Calculated properties

At the SevenNet-0 (machine-learned potential) level, MgCuO₂ (magnesium copper oxide) (space group #31) shows a shear modulus (Hill average) of 22.61 GPa and a Young's modulus (Hill average) of 63.46 GPa.
At the PBEsol+D3 level, AlTlPAs (space group #160) (remark: without LO-TO splitting) shows a highest zone-center phonon frequency of 423 cm-1.
According to revPBE+D3(BJ), beta-silicon nitride (space group #176) (remark: doubtful: it includes the strain energy of another functional's geometry) has an energy relative to the P31c structure of -5.78 meV/atom.
According to GGA-PBEsol, intermetallic NbMo (space group #65) (-3% isotropic strain within the (001) plane) has a volume of 15.9 Å³/atom.
At the PET-OMat-S (machine-learned potential) level, MgFeF₄ (magnesium iron fluoride) (space group #65) shows a volume of 12.1 Å³/atom.
According to EAM (force field), WMo3 (space group P2/m) (-1.5% biaxial strain in the (001) plane) has an energy relative to the unstrained cell of 10.95 meV/atom and a mean in-plane stress, positive in tension of -7.509 GPa.
According to MACE-MPA-0+D3(BJ) (machine-learned potential), CaK₂H₂Br₂ (space group #123) has a lowest optical phonon at the zone centre (negative if imaginary) of 41.60 cm⁻¹.
At the WC level, B2 GaCo (space group #221) (+2% isotropic strain within the (110) plane) shows a density of states within about 0.2 eV of the Fermi level of 0.649 states/eV per atom and a mean Fermi velocity of 2.642 10⁵ m/s.
At the LDA level, TiWO₅ (titanium tungsten oxide) (space group #31) shows a computed band gap of 1.02 eV.
In the lab, CdSe (P63mc) at ambient pressure shows a volume of 28.05 Å³/atom (diffraction). According to r²SCAN, zinc-blende cadmium selenide (P = 2 GPa) has a volume of 28.0 Å³/atom.
According to r²SCAN, a sheet of GeBi2Te4 (+2% uniaxial strain along a shortest lattice vector) (remark: doubtful) has an electron affinity of 4.32 eV.
At the MEAM (force field) level, MnFeNi2 (space group I-4m2) (-1.5% uniaxial strain along [100]) (remark: not the ground state) shows a volume of 11.6 Å³/atom.
At the PBE0@PBE level, vacancy-ordered double perovskite cesium tellurium iodide ([111] axis strained uniaxially by -1%) shows a computed smallest direct gap of 2.760 eV.
According to GGA-PBE, In₂GaAlAs₄ (indium gallium aluminum arsenide) (space group #111) has a shear modulus (Hill average) of 30.16 GPa, a Young's modulus (Hill average) of 75.58 GPa, an elastic constant C11 of 79.17 GPa, an elastic constant C12 of 39.16 GPa, an elastic constant C13 of 36.31 GPa and an elastic constant C33 of 77.49 GPa.
According to r²SCAN, GeSi7 (space group C2/m) (+0.75% biaxial strain in the (010) plane) has a volume of 20.6 Å³/atom.
According to GGA-PBE, NbZrO₄ (niobium zirconium oxide) (space group #115) has a formation energy of -2.84 eV/atom.